Computed values

According to HSE06, Ba3La2Y2O9 (R3) has a mixing energy relative to Ba3Y4O9 and Ba3La4O9 in the R3 structure of -5.909 meV/atom.
According to LDA, NiSe2 (P-3m1) has a volume of 16.8 Å³ per atom. In experiments on NiSe2 (Pa-3), the volume is 17.65 Å³/atom (diffraction).